Simulation summary

| crystal | symmetry | theory | remark | enthalpy of formation [eV/atom] | experimental value |
|---|---|---|---|---|---|
| Mg3BiAs | C2/m | PBEsol | - | -0.39 | - |
| AgCu2Al | P-6m2, hexagonal | PBE | - | 0.18 | - |
| NaAu2Sb | Fm-3m, cubic | PBEsol | - | -0.16 | - |
| HfZrTi2N4 | I-4m2, tetragonal | r2SCAN | - | -1.89 | - |
| Sc6InSnC2 | Fm-3m | PBEsol | - | -0.81 | - |
| TiSiC2 | P-4m2 | PET-OMAD-S (machine-learned potential) | - | -0.04 | - |
| InBSb2 | P-4m2 | PET-OMAD-S (machine-learned potential) | - | 0.36 | - |
| SnZn2O3 | I4/mmm, tetragonal | SevenNet-l3i5 (machine-learned potential) | - | -1.00 | - |
| Cu3Ir | Pm-3m, cubic | RPBE | doubtful: it includes the strain energy of another functional's geometry | 0.16 | - |
| WTaN2 | P3m1, trigonal | PBEsol | - | -0.49 | - |
| Cd2HgSSe2 | I-4m2, tetragonal | PBEsol | - | -0.45 | - |
| ordered Zr0.25Hf0.75C | Pmmm, orthorhombic | MS2 | doubtful: it includes the strain energy of another functional's geometry | -0.98 | - |
| L10 NiCu | P4/mmm, tetragonal | PBEsol | - | 0.05 | - |
| WMoN | I-4m2 | PBE | doubtful: it includes the strain energy of another functional's geometry | -0.18 | - |
| NbCuRhAl | P4mm, tetragonal | PET-OMat-S (machine-learned potential) | - | -0.44 | - |
| CaNi2P2 | I4/mmm | LDA | doubtful: it includes the strain energy of another functional's geometry | -0.94 | - |
| AlBP2 | P-4m2, tetragonal | LDA | - | -0.27 | - |
| TiMoN2 | Imm2, orthorhombic | PBE | - | -1.05 | - |
| ZrAl2 | P6/mmm | SCAN | doubtful: it includes the strain energy of another functional's geometry | -0.49 | ZrAl2 (C14 Laves, MgZn2 type (hP12), P63/mmc): formation enthalpy -168.9 kJ/mol, or -0.5835 eV/atom (298 K, solution calorimetry in liquid Al) |
| NaAu2 | Fd-3m, cubic | r2SCAN | doubtful: it includes the strain energy of another functional's geometry | -0.40 | - |
| Nb2InC MAX phase | - | r2SCAN | - | -0.55 | - |
| ScYAl2N4 | P4mm, tetragonal | LDA | doubtful: it includes the strain energy of another functional's geometry | -1.92 | - |
| L12 ScPd3 | Pm-3m, cubic | SevenNet-0 (machine-learned potential) | - | -0.89 | - |
| RuS2 | P42/mnm, tetragonal | PBEsol | - | -0.37 | RuS2 (cubic, Pa-3): formation enthalpy -205.9 kJ/mol (298 K) |